DFT results

compound; space group; system; functional; remark; result; experiment
indium zirconium nitride InZr3N2; P6_3/mmc; (10-11) facet; r2SCAN meta-GGA; -; surface energy 1.66 J/m2; -
CuSO3F; C2/m; -; r2SCAN meta-GGA; -; formation energy -1.25 eV/atom; -
barium gallium oxide Ba4Ga2O7; P2_1/c; (001) facet; r2SCAN meta-GGA; may be polar; surface energy 0.82 J/m2; -
Ti4N5H; I4; (100) facet; r2SCAN meta-GGA; -; surface energy 1.52 J/m2; -
LiMgCdGaO4; Pc; -; r2SCAN meta-GGA; -; "density 4.69 g/cm³; energy above competing phases 47 meV/atom; cohesive energy 4.42 eV/atom"; -
BeB2C2; Pmmn; -; r2SCAN meta-GGA; -; "shear modulus 164 GPa; Young's modulus 386 GPa"; -
Cs16Ag8Bi7IBr48; I4/m; -; HSEsol; -; volume 35.2 Å³/atom; -
tin niobium oxide Sn7Nb12O44; P-1; -; HSE06 hybrid DFT; -; calculated least direct gap 4.24 eV; -
intermetallic NbPt3; Pmmn; -; r2SCAN+rVV10; -; volume 15.5 Å³/atom; NbPt3 (P21/m): volume = 15.35 Å³/atom (diffraction)
CsAg2PaTe2S2; C2/m; -; r2SCANh; -; formation energy -1.11 eV/atom; -
titanium niobium vanadium sulfide Ti6NbV7S26; P-3; -; r2SCAN meta-GGA; the magnetic order is undecided; "largest atomic moment 1.62 μB; magnetisation 0.17 T; size of the spin polarisation at Fermi level 91 %; lead of parallel spins over the best other order 0.2 meV per magnetic atom"; -
PrIrTe; F-43m; (110) surface; r2SCAN+rVV10; -; surface energy 0.98 J/m2; -
intermetallic Co7Al; Fm-3m; -; r2SCAN meta-GGA; -; "density 8.21 g/cm³; energy above competing phases 69 meV/atom; cohesive energy 4.65 eV/atom; states at Fermi level 0.72 per eV per atom"; -
intermetallic LaPd3Pt2; P6/mmm; -; r2SCAN meta-GGA; -; net magnetic moment 0.00 μB/atom; -
cesium lead tin telluride Cs8PbSn3Te12; P1; neutral Te vacancy, Te-rich; HSE06+D3; -; formation energy 0.09 eV; -
calcium scandium oxide Ca2Sc2O5; Cmcm; -; derived from the study of a defect (r2SCAN, against HSE06's band edges), and from the study of self-trapping (r2SCAN, with the carrier's self-interaction removed); -; cost of replacing a hole by a proton -1.58 eV; -
strontium zinc silicide SrZn2Si2; I4/mmm; -; r2SCAN meta-GGA; -; volume 19.0 Å³/atom; -
Mg4W3TeO16; P2; -; an optimally tuned hybrid with spin-orbit coupling; -; calculated band gap 5.47 eV; -
NaTlBi2Ti2O8; P2_1; -; r2SCAN+rVV10; -; formation energy -2.22 eV/atom; -
SO3; P2_12_12_1; -; r2SCAN meta-GGA; -; bulk modulus 9 GPa; -
potassium platinum phosphide K2Pt8P; Amm2; -; DFT (PBEsol); -; "shear modulus 60 GPa; Young's modulus 159 GPa"; -
LiZnSi; P-6m2; -; r2SCAN meta-GGA; -; mean energy of a set of vacancies 1.10 eV; -
niobium germanide NbGe2; Fddd; -; r2SCAN meta-GGA; -; "density 8.08 g/cm³; energy above competing phases 38 meV/atom; cohesive energy 5.02 eV/atom; states at Fermi level 0.34 per eV per atom"; NbGe2 (CrSi2 type, P6222): density = 8.2 g/cm³ (x-ray density)
Sr15LaAcHf15O48; P1; -; r2SCAN0; -; "density 7.72 g/cm³; energy above competing phases 32 meV/atom"; -
YCo3O6; C2/m; -; HSE06 hybrid DFT; -; calculated band gap 4.17 eV; -
Bi3O2S2I; P4nc; -; r2SCAN+D4; -; "density 7.71 g/cm³; energy above competing phases 9 meV/atom"; -
NdBe2BN3H; Ama2; -; r2SCAN meta-GGA; 4f moments left out; net magnetic moment 0.00 μB/atom; -
barium lead bismuth oxide Ba3PbBi4O12; P1; -; PBE0; -; "calculated least direct gap 2.68 eV; density 8.33 g/cm³; energy above competing phases 27 meV/atom"; -
calcium tin fluoride CaSnF6; R-3; (01-12) facet, against: Si; band alignment (HSE06, as a correction to r2SCAN+rVV10); -; "barrier for electrons from silicon by HSE06 at the most stable face 0.70 eV; barrier for holes from silicon by HSE06 at the most stable face 6.27 eV; limiting barrier from silicon by HSE06 0.70 eV"; -
Ba3O2; R-3m; -; r2SCAN+rVV10; -; formation energy -2.19 eV/atom; -
intermetallic CaScPd6; P4/mmm; -; r2SCAN meta-GGA; -; volume 16.4 Å³/atom; -
Fe8Ga; C2/m; (40-1) surface; r2SCAN meta-GGA; -; surface energy 2.34 J/m2; -